Computed values

1. CoMnNi₂ (Pmmm), -2.4% uniaxial strain along [100]: AM05 density of states within about 0.4 eV of the Fermi level 1.350 states/eV per atom, largest spin moment on one atom 2.489 μB
2. PdSeO3, sheet, +1.5% biaxial strain in its plane: DFT-PBEsol electron affinity 4.2 eV
3. ordered Ga₁.₅Al₀.₅O₃ (Cm), at 12 GPa: DFT-PBEsol longest distance from Ga to its first shell of neighbours 2.015 Å, change in volume -6.059 %
4. cubic gallium nitride: optB88-vdW volume 12 Å³/atom [measured: GaN (P63mc): volume = 11.52 Å³/atom (diffraction)]
5. gallium oxide (P3̄m1): DFT-PBE (remark: doubtful: it relaxed to a cell whose proportions differ from the given one's by over 8%) hole mass (harmonic mean over directions) 2.153 m_e
6. AlEu₂Zn₅ (Cmcm): PBE+U volume 22 Å³/atom
7. Ga2PSb (P3m1): DFT (r2SCAN) volume 24 Å³/atom
8. ordered AlP₀.₂₅As₀.₅Sb₀.₂₅ (Cm): PET-OMAD-S (machine-learned potential) lowest optical phonon at the zone centre (negative if imaginary) 60.02 cm⁻¹